DFT results

We ran RPBE on RbYCr2O6 (P4/mmm) (-1.2% uniaxial deformation along [100]) and found that its net spin moment is 0.40 μB/atom.
We ran PBEsol on Mn2FeCo (P4mm) and found that its net spin moment is 1.69 μB/atom.
When a nanosheet of MnBi2S2Te2 is calculated with PBEsol, the net spin moment is 0.71 μB/atom.
We ran PBE on Nd2ZnO4 (I4/mmm) and found that its net spin moment is 0.87 μB/atom.
We ran HSE06 on ilmenite-type manganese metastannate ((0001)-plane biaxial strain: -1.5%) and found that its net spin moment is 0.00 μB/atom.
When PdCo (alloy, Fm-3m) is measured, the saturation moment per atom is 1.165 μB (magnetic induction). When PdCo (R-3m) is calculated with vdW-DF2, the net spin moment is 1.07 μB/atom.
When NdOI (P4/nmm) is calculated with PBEsol, the net spin moment is 1.00 μB/atom.
When Cd2CoReO6 (P21/c) is calculated with PBE+U, the net spin moment is 0.20 μB/atom.
When CuZnCl4 (P-4m2) is calculated with PBE+D3(BJ), the net spin moment is 0.15 μB/atom.
When Fe5Pd3Pt2 (R-3m) is calculated with PBEsol, the net spin moment is 1.72 μB/atom.
We ran revPBE on RuCo3Si4 (R3) (+0.5% uniaxial deformation along [1-100]) and found that its net spin moment is 0.11 μB/atom.
When Eu2Fe15Al2C3 (R-3m) is calculated with PBE+U, the net spin moment is 0.69 μB/atom.
When a nanosheet of Cr4S3OBr4 (+2% equibiaxial in-plane strain) is calculated with LDA, the net spin moment is 1.00 μB/atom.
We ran r2SCAN on TiCr2Ge6 (C222) ((001)-plane biaxial strain: -4.5%) and found that its net spin moment is 0.36 μB/atom.
When K2Co2Si2O7 (P-31m) is calculated with r2SCAN, the net spin moment is 0.46 μB/atom.
When Rb5MnSi2 (P63/mmc) is calculated with PBE, the net spin moment is 0.00 μB/atom.
When LiBaTiH6 (F-43m) is calculated with WC, the net spin moment is 0.11 μB/atom.
When K2NiF4 (I4/mmm) (+3.38% shear strain between [100] and [001]) is calculated with PW91, the net spin moment is 0.00 μB/atom.
We ran PBE+U on SrPbMn4O6 (Cmmm) and found that its net spin moment is 1.45 μB/atom.
We ran PBE on Fe2CoNiB4 (Pm) ((001)-plane biaxial strain: +2%) and found that its net spin moment is 0.14 μB/atom.
When Sr2CuTeO6 (I4/mmm) (on the lattice of Ba2CuTeO6) is calculated with PBEsol (remark: doubtful: the run may have ended in a false, metastable or unconverged electronic or spin state), the net spin moment is 0.00 μB/atom.
We ran PBEsol on a nanosheet of vanadium(IV) sulfide (in the SnS2 lattice) and found that its net spin moment is 0.33 μB/atom.
When WTiS3Te (P3m1) is calculated with r²SCAN+rVV10, the net spin moment is 0.13 μB/atom.
When Mn3Co3AsSbP (P-6) is calculated with PBE, the net spin moment is 1.06 μB/atom.